Q: What does r²SCAN give for orthorhombic Sc3RhNi2Ge3 in Amm2?
A: The volume is 15.7 Å³ per atom.

Q: What does HSE give for CsLaCdTe3 in Cmcm?
A: The volume is 41.2 Å³ per atom.
In the lab, CsLaCdTe3 (Cmcm) shows a volume of 39.28 Å³/atom (293 K, diffraction).

Task: estimate the r²SCAN+SOC result for tetragonal Ba5AuZn4 in P4/mmm.
Answer: volume 33.3 Å³ per atom

Task: estimate the PET-OMat-S (machine-learned potential) result for monoclinic Cu2SiSe3 in Cc (biaxially strained by +4.5% in the (100) plane).
Answer: volume 22.6 Å³ per atom